DFT results

We ran MGGAC on Ta<sub>2</sub>Na<sub>2</sub>Se<sub>3</sub>S (P3m1, No. 156) (under biaxial strain of +1% in the (0001) plane) and found that its m<sub>h</sub>* (harmonic average over directions) is 0.618 m₀.

When Zn<sub>5</sub>Hg<sub>2</sub>S<sub>5</sub>Se<sub>2</sub> (R3m, No. 160) (under biaxial strain of -0.8% in the (0001) plane) is calculated with DFT (PBEsol), the m<sub>h</sub>* (harmonic average over directions) is 0.301 m₀, the ΔE vs. the undeformed cell is 1.190 meV per atom and the mean biaxial stress (tension positive) is -0.974 GPa.

When C<sub>7</sub>H<sub>8</sub>N<sub>4</sub>S (P2<sub>1</sub>, No. 4) is calculated with rev-vdW-DF2, the m<sub>h</sub>* (harmonic average over directions) is 3.808 m₀.

In the lab, MnRbSb (P4/nmm) shows an ordered moment of 4.22 μB (for Mn, at 9.9 K, by neutron diffraction). We ran vdW-DF2 on MnRbSb (P4/nmm, No. 129) and found that its m<sub>h</sub>* (harmonic average over directions) is 0.790 m₀, its maximum spin magnetic moment on a single atom is 3.625 μ_B, its MAE (positive for easy axis) is 0.175 meV per atom, its K<sub>u</sub> is 0.941 MJ/m³ and its m<sub>L</sub> (most magnetic element) is 0.057 μ_B.

We ran PBEsol+D3(BJ) on C<sub>4</sub>H<sub>10</sub>N<sub>2</sub>O<sub>2</sub> (Pnma, No. 62) (+1.6% equibiaxial strain in (100), other strain components zero) and found that its m<sub>h</sub>* (harmonic average over directions) is 3.288 m₀.

When Pb<sub>2</sub>CaSrSe<sub>4</sub> (Imma, No. 74) is calculated with DFT (PBEsol) (remark: doubtful), the m<sub>h</sub>* (harmonic average over directions) is 0.574 m₀.

We ran DFT (PBEsol) on MgCu<sub>2</sub>Cl<sub>4</sub> (Aem2, No. 39) (under 1 GPa pressure) (remark: doubtful) and found that its m<sub>h</sub>* (harmonic average over directions) is 1.575 m₀.

We ran r2SCAN+rVV10 on HIrS2 (Pmn21) and found that its m<sub>h</sub>* (harmonic average over directions) is 0.305 m₀.